Calculated properties

In the lab, unstrained Ba2CaOsO6 (double perovskite, Fm-3m) shows a = 8.319 Å.
Task: estimate the DFT (PBEsol) result for Ba2CaOsO6 (Fm-3m) (-0.5% biaxial strain in the (111) plane) (remark: not the ground state).
Answer: lattice parameter along the a axis 8.308 Å, density ρ 6.962 g/cm3, average nearest-neighbor distance 2.154 Å, minimum distance from Ba to its nearest neighbors 2.931 Å, maximum first-shell Ba–neighbour separation r_max 2.964 Å and out-of-plane strain normal to (111) 0.484 %

Q: What does HSE06@PBE give for BaSrHfZrO6 (F-43m, #216)?
A: The theoretical VBM–CBM gap is 5.27 eV.

Q: What does DFT (PBEsol) give for Ge3SiO8 (C2/m, #12)?
A: The V/N is 9.0 A^3/atom.

As measured, Ta2C (P-3m1) has a volume of 13.77 Å³/atom (293 K, diffraction).
Q: What does PET-MAD-S 1.6 (machine-learned potential) give for anti-CdI2-type tantalum hemicarbide?
A: The V/N is 13.8 A^3/atom.